At the r²SCAN+rVV10 level, BaTiSe2S (No. 36) shows a volume per atom of 24.9 A^3/atom.

According to PBE, NaNiMn2O6 (Cm) has a volume per atom of 11.8 A^3/atom.

According to r²SCAN+rVV10, Na5InS4 (No. 11) has a volume per atom of 22.7 A^3/atom.

At the r²SCAN level, CeZrAs4 (Pmc21) shows a volume per atom of 21.1 A^3/atom.

According to r²SCAN, Ca2BeSi3 (No. 191) has a volume per atom of 19.6 A^3/atom.

At the PBE level, LuZrAs (No. 129) shows a volume per atom of 21.5 A^3/atom.

According to rev-vdW-DF2, Th2SeS3 (Pmc21) has a volume per atom of 22.9 A^3/atom.

According to r²SCAN, Na3La3SnGe2 (No. 189) has a volume per atom of 27.9 A^3/atom.

According to r²SCAN, GaVO4 (No. 82) has a volume per atom of 19.4 A^3/atom.

At the PBE level, NaB5C (No. 129) shows a volume per atom of 9.6 A^3/atom.

At the r²SCAN level, GdPaO4 (No. 141) shows a volume per atom of 13.2 A^3/atom.

According to r²SCAN+U+rVV10, CsCrCl3 (No. 9) has a volume per atom of 26.6 A^3/atom. As measured, CsCrCl3 (P63mc) has a volume of 28.38 Å³/atom (diffraction).

At the r²SCAN level, MgNiN (No. 123) shows a volume per atom of 11.4 A^3/atom.

According to r²SCAN+U, PbMn3O4 (No. 121) has a volume per atom of 14.9 A^3/atom.

According to PBE, Ba(IO3)2 (No. 15) has a volume per atom of 19.8 A^3/atom.

According to r²SCAN, Ac3NS3 (C2/m) has a volume per atom of 28.2 A^3/atom.